* Ca2SnSb [Amm2]: PBEsol cell volume per atom 28.9 A^3/atom
* Pb<sub>2</sub>MgSe<sub>2</sub>Te [P-3m1], uniaxial strain ∥ [0001]: +0.8%: LDA hole effective mass m<sub>h</sub>* harmonically averaged over directions 0.220 mₑ
* WMoS<sub>2</sub>Se<sub>2</sub> [Pm]: GFN1-xTB (tight binding) calculated E<sub>gap</sub> 1.38 eV; vs measured: WMoS2Se2 (alloy, P63/mmc): optical gap = 1.74 eV (nanostructure, UV-Vis absorbance)
* ordered Sc<sub>0.5</sub>Al<sub>0.5</sub>N [P3m1], uniaxial strain ∥ [11-20]: +3.6%: HSE06 calculated E<sub>gap</sub> 4.29 eV
* ordered Cd<sub>0.5</sub>Zn<sub>0.5</sub>O [R3m], under biaxial strain of -1% in the (11-20) plane: PBE ΔE vs. the undeformed cell 1.521 meV/atom, avg. in-plane stress (+ = tension) -1.528 GPa
* Li3SnC2 [Imm2], at 8 GPa: PBE distance from lithium to the furthest atom in its first coordination sphere 2.312 Å, (V − V<sub>0</sub>)/V<sub>0</sub> -20.61 %
* Mo<sub>3</sub>Ag [Pm-3m], lattice parameters set to Mo<sub>3</sub>Ni values: LDA calculated E<sub>gap</sub> 0.00 eV
* BiSb<sub>3</sub>Se<sub>4</sub>Te<sub>2</sub> [R3m]: PET-OMAD-S+D3(BJ) (machine-learned potential) heat of formation -0.25 eV per atom
* LiAgCl2 [R-3m], -0.8% uniaxial strain along [1-100]: PBEsol (remark: without LO-TO splitting) top zone-centre optical mode 277 cm-1
* hexagonal Na<sub>2</sub>CO<sub>3</sub>, under biaxial strain of +4.5% in the (0001) plane: HSE06@PBE calculated lowest direct band-gap energy E<sub>dir</sub> 4.903 eV
* TaRuCo<sub>2</sub> [P4/mmm]: PBEsol heat of formation -0.23 eV per atom
* Ni [Im-3m]: LDA a-axis length 2.720 Å, mass density 9.684 g/cm³, mean nearest-neighbor separation 2.356 Å; vs measured: Ni (Fm-3m): density = 8.902 g/cm³ (99.95% pure); Ni (Im-3m): a = 2.82 Å (film, 3.5 nm, grazing-angle XRD)
* BeHgZn2Te4 [Pm], (001) in-plane biaxial strain of +1.5%: MACE-MPA-0 (machine-learned potential) ΔE vs. the undeformed cell 3.301 meV/atom, avg. in-plane stress (+ = tension) 1.182 GPa
* Cu6TeSe5 [P3m1], -2% biaxial strain in the (0001) plane: PBE a-axis length 3.960 Å, unit-cell parameter c 18.12 Å, mass density 6.098 g/cm³, mean nearest-neighbor separation 2.405 Å, smallest first-neighbour distance of copper 2.375 Å, distance from copper to the furthest atom in its first coordination sphere 2.534 Å
* Zn<sub>6</sub>STe<sub>5</sub> [Cm]: PBE effective mass of electrons 0.11 mₑ
* TlGeN<sub>2</sub> [P6<sub>3</sub>/mmc]: MACE-MPA-0 (machine-learned potential) cell volume per atom 17.0 A^3/atom